Within PBE0, Zn3HgSeSTe2 [Cm] is found to have a calculated smallest direct gap of 1.816 eV.
Within LDA, copper is found to have a volume of 10.9 Å³/atom. In experiments on Cu (Fm-3m), the volume is 11.81 Å³/atom (diffraction).
Within SevenNet-0 (machine-learned potential), gadolinium orthogallate [R3c] is found to have a formation energy of -2.67 eV/atom.
Within r2SCANh, AlInCu2S4 [P-3m1] is found to have a calculated smallest direct gap of 2.242 eV.
Within AM05, 4H-carborundum [P6_3mc] (started as P63mc (form 2)) is found to have an energy relative to the R3m structure of 0.13 meV/atom.
HfNb2CN2 [I4mm] was studied in MACE-MPA-0 (machine-learned potential), where its lowest optical phonon at the zone centre (negative if imaginary) equals 89.43 cm⁻¹.
Within PBE0@PBE, WMoSe4 [P-3m1] is found to have a calculated smallest direct gap of 2.632 eV. When WMoSe4 (alloy, P63/mmc) is measured, the smallest direct gap is 1.6 eV (80 K, reflectance).
Within PET-OMat-S+D3(BJ) (machine-learned potential), ZnCd2Cl6 [C2/m] (remark: without LO-TO splitting) is found to have a highest zone-center phonon frequency of 234 cm-1.
SiO2 [P6222] (+1% biaxial strain in the (11-20) plane) was studied in HSE06, where its calculated smallest direct gap equals 7.679 eV. Experimentally, unstrained SiO2 (P42/mnm) has an optical gap of 8.75 eV (single crystal, 290 K, optical absorption threshold).
GaBiSe2Te [R3m] was studied in PBE+D3(BJ), where its formation energy equals -0.31 eV/atom.
Si2GeO6 [C222] (+3% biaxial strain in the (001) plane) was studied in PBE, where its mean in-plane stress, positive in tension equals 3.503 GPa.
Within revPBE+D3(BJ), anti-CdCl2-type Cs2O [R-3m] is found to have a hole mass (harmonic mean over directions) of 2.463 m_e.
yttrium orthotantalate [P2/c] was studied in LDA, where its mean distance from the Y site to its 7 nearest neighbours equals 2.311 Å.
Within LDA, elemental bismuth [P4/nmm] (at 4.5 GPa) is found to have a lowest optical phonon at the zone centre (negative if imaginary) of 26.46 cm⁻¹.
tetragonal SrTiO3 [I4/mcm] was studied in PBE, where its formation energy equals -3.16 eV/atom. Experiment gives SrTiO3 (Pm-3m) a formation enthalpy of -1680.7 kJ/mol (298 K).
Within PBEsol, Os2Zr [P6_3/mmc] (at 4.5 GPa) is found to have a density of states within about 0.4 eV of the Fermi level of 0.885 states/eV per atom.
Within PBE, HfFe2BaO6 [R32] (remark: not the ground state) is found to have a lattice constant a of 5.516 Å, a lattice constant c of 13.53 Å, a density of 7.313 g/cm³ and a mean distance to the nearest neighbour of 2.023 Å.
osmium monosilicide [Pm-3m] was studied in PBEsol, where its volume equals 12.7 Å³/atom. When OsSi (P213) is measured, the volume is 13.22 Å³/atom (diffraction).
Within r2SCAN+D3(BJ), In4Se3S [P-3m1] (P-3m1 order with 0% unlike pairs) is found to have a calculated band gap of 0.95 eV.
BaSnO2 [R3m] was studied in PBEsol (remark: doubtful: it includes the strain energy of another functional's geometry), where its formation energy equals -1.84 eV/atom.
Within PW91, Ti2CaSrO6 [P4mm] is found to have a hole mass (harmonic mean over directions) of 1.395 m_e.
Hf2LaRbO6 [P4/mmm] was studied in PBE0, where its calculated smallest direct gap equals 5.856 eV.
Ti2Zr2HfN5 [R-3m] was studied in RPBE, where its calculated band gap equals 0.00 eV.
Rb2PtF6 [P-3m1] (+0.75% shear strain between [11-20] and [1-100]) was studied in PBE, where its energy relative to the unstrained cell equals 0.040 meV/atom and its shear stress equals 0.096 GPa.
Within PBEsol, GaBSb2 [R3m] is found to have a density of states within about 0.2 eV of the Fermi level of 0.061 states/eV per atom.
A two-dimensional structure of titanium(IV) selenide was studied in PET-MAD-S 1.6 (machine-learned potential), where its mean in-plane Young's modulus of the sheet equals 64.01 N/m.
Mn2SSe [C2/m] (+0.8% uniaxial strain along [001]) was studied in PBEsol, where its largest spin moment on one atom equals 4.050 μB, its energy relative to the unstrained cell equals 0.311 meV/atom and its uniaxial stress, positive in tension equals 0.801 GPa.
A two-dimensional structure of CoPS4 was studied in rSCAN, where its ionization energy equals 6.08 eV.
AlGa3AsSb3 [P3m1] (+2% biaxial strain in the (10-10) plane) was studied in PBE, where its calculated band gap equals 0.00 eV.
TiP2S6 [Fdd2] was studied in PBEsol, where its formation energy equals -0.61 eV/atom.
Within GW (G0W0 from PBE), SrCaF4 [R-3m] is found to have a calculated band gap of 10.23 eV.
SnSi11 [R3] was studied in GFN1-xTB (tight binding), where its volume equals 22.6 Å³/atom.